compound	symmetry	case	theory	remark	result	lab value
delafossite silver aluminum oxide	R$\bar{3}$m, No. 166	+1.6% biaxial (0001) strain at constant perpendicular cell length	OFR2	-	calculated lowest direct band-gap energy E$_{dir}$ 3.011 eV	-
Rh$_4$As$_4$SeS$_3$	R3, No. 146	-	HSE06	-	maximum zone-centre vibrational frequency of the computational cell 390.3 cm^-1; formation energy referenced to the P213 phases of RhAsS and RhAsSe 9.717 meV atom⁻¹	-
BeCdHgTe$_3$	P3m1, No. 156	-	PET-OMat-S (machine-learned potential)	-	V/N 31.8 Å³ per atom	-
ZrSn$_2$GeO$_8$	I$\bar{4}$, No. 82	-	HSE06	-	V/N 10.8 Å³ per atom	-
lanthanum sesquiselenide	C2/m, No. 12	cell parameters taken from Y$_2$Se$_3$	ωB97X	-	calculated E$_g$ 6.25 eV	unstrained La2Se3 (I-43d): band gap = 2.3 eV
pyrite-type magnesium peroxide	-	-1.5% biaxial (001) strain at constant perpendicular cell length	HSE06	-	calculated lowest direct band-gap energy E$_{dir}$ 6.589 eV	MgO2 (Pa-3): optical gap = 4.41 eV (nanostructure, UV-Vis absorption)
L12 ZrRh$_3$	-	+2.4% equibiaxial strain in (111)	HSE06	-	density of electronic states g(E) within roughly 0.2 eV on either side of the Fermi level 0.582 states/eV per atom; ⟨v$_F$⟩ 6.025 10⁵ m/s; strain energy per atom 24.51 meV atom⁻¹; average in-plane normal stress (+ tensile, − compressive) 10.38 GPa	-
Ta$_3$FeRh$_2$	P4/mmm, No. 123	-	r2SCAN	-	V/N 15.1 Å³ per atom	-
HfGeS2	R-3m	on the lattice of HfSnS2	HISS	-	calculated E$_g$ 0.00 eV	-
Ag2SnGeBr6	R3	-4.5% uniaxial strain along [0001], other dimensions held	PBEsol	without LO-TO splitting	highest phonon wavenumber at q = 0 (without LO–TO splitting) 158 cm^-1	-
RbCs$_4$F$_5$	C2/m, No. 12	-	HSE06	doubtful	hole eff. mass (directional harmonic avg.) 2.307 m_e	-
ZnRuAs	P4/nmm, No. 129	-	HSE06	-	V/N 15.8 Å³ per atom	-
SrNiCuGa	R3m, No. 160	-	PET-OMat-S (machine-learned potential)	-	Hill shear modulus 26.14 GPa; polycrystalline Young's modulus (Hill) 68.36 GPa; elastic stiffness coefficient c$_{11}$ 137.8 GPa; elastic stiffness coefficient c$_{12}$ 63.30 GPa; elastic stiffness coefficient c$_{13}$ 17.72 GPa; elastic stiffness coefficient c$_{33}$ 88.40 GPa	-
ScGaCO	P6$_3$mc, No. 186	-	MS0	-	V/N 12.0 Å³ per atom	-
Ti2MoCN2	I4/mmm	-	PBEsol	-	elastic stiffness coefficient c$_{33}$ 623.9 GPa; elastic stiffness coefficient c$_{44}$ 143.9 GPa; Poisson's ratio (Voigt–Reuss–Hill average) 0.253; isotropic aggregate V$_P$ 9.194 km/s; transverse wave speed c$_T$ in a polycrystalline solid 5.290 km/s; Debye temperature from elastic constants 822.1 K	-
BeTe	P42/mnm	+2% uniaxial strain along [110]	r2SCAN	-	lowest zone-centre optic mode frequency (negative when imaginary) 27.44 cm^-1; average high-frequency dielectric constant 6.520; orientationally averaged refractive index in the long-wavelength limit 2.554	unstrained BeTe (F-43m): refractive index = 2.65 (at 589 nm); unstrained BeTe (zinc blende, F-43m): electronic permittivity = 7 (298 K, infrared reflection)
MgCdZnO$_3$	P$\bar{3}$m1, No. 164	-	HISS	-	calculated lowest direct band-gap energy E$_{dir}$ 3.802 eV	-
Ac$_2$NOBr	P3m1, No. 156	-	r2SCAN	-	static relative permittivity 11.7	-
ScSbO4	Cmmm	-3% biaxial strain in the (010) plane	SCAN	-	calculated E$_g$ 2.97 eV	-
PbSi$_7$C$_8$	P$\bar{4}$m2, No. 115	-	PET-OMAD-S+D3(BJ) (machine-learned potential)	-	elastic stiffness coefficient c$_{44}$ 204.2 GPa; Poisson's ratio (Voigt–Reuss–Hill average) 0.192; isotropic aggregate V$_P$ 9.299 km/s; transverse wave speed c$_T$ in a polycrystalline solid 5.743 km/s; Debye temperature from elastic constants 849.4 K	-
NaFeI$_4$	I$\bar{4}$, No. 82	-	PBEsol+SOC	not the ground state	maximum atom-resolved spin moment 3.531 μB; largest magnitude of the atomic orbital moment μ$_L$ 0.122 μB	-
Al$_3$GaSb$_2$Bi$_2$	Fmm2, No. 42	-	PBEsol	-	formation energy per atom -0.01 eV atom⁻¹	-
SrO4	P2/m	-	LDA	-	formation energy per atom -1.41 eV atom⁻¹	-
SnGe$_3$S$_8$	P1, No. 1	-	r2SCAN	-	calculated E$_g$ 2.23 eV	-
K$_3$NbO$_4$	Imm2, No. 44	-	PBEsol	-	lowest zone-centre optic mode frequency (negative when imaginary) -94.05 cm^-1; average high-frequency dielectric constant 2.530; orientationally averaged refractive index in the long-wavelength limit 1.591	-
NbMo	Amm2, No. 38	-	PBEsol	-	V/N 16.3 Å³ per atom	-
SrAu$_2$PdGe	Imm2, No. 44	-	r2SCAN	-	formation energy per atom -0.59 eV atom⁻¹	-
BaLuF5	P4/mmm	-	PBEsol	-	electron effective mass m* 0.65 m_e	-
ZnCd$_5$O$_6$	P31m, No. 157	-	CAM-B3LYP	-	calculated E$_g$ 4.10 eV	ZnCd5O6 (alloy, Fm-3m): band gap = 1.09 eV (film, ARPES)
MnAlSn	Pnma, No. 62	+0.8% equibiaxial strain in (001)	r2SCAN	-	strain energy per atom 1.067 meV atom⁻¹; average in-plane normal stress (+ tensile, − compressive) 1.386 GPa	-
Ba$_2$Mg$_2$As$_2$O	I4/mmm, No. 139	-	PBEsol	-	Hill shear modulus 31.58 GPa; polycrystalline Young's modulus (Hill) 76.57 GPa; elastic stiffness coefficient c$_{11}$ 96.56 GPa; elastic stiffness coefficient c$_{12}$ 43.57 GPa; elastic stiffness coefficient c$_{13}$ 17.20 GPa	-
Ag$_2$CaPbCl$_6$	R3, No. 146	-	DD-r2SCANH	-	calculated E$_g$ 5.72 eV	-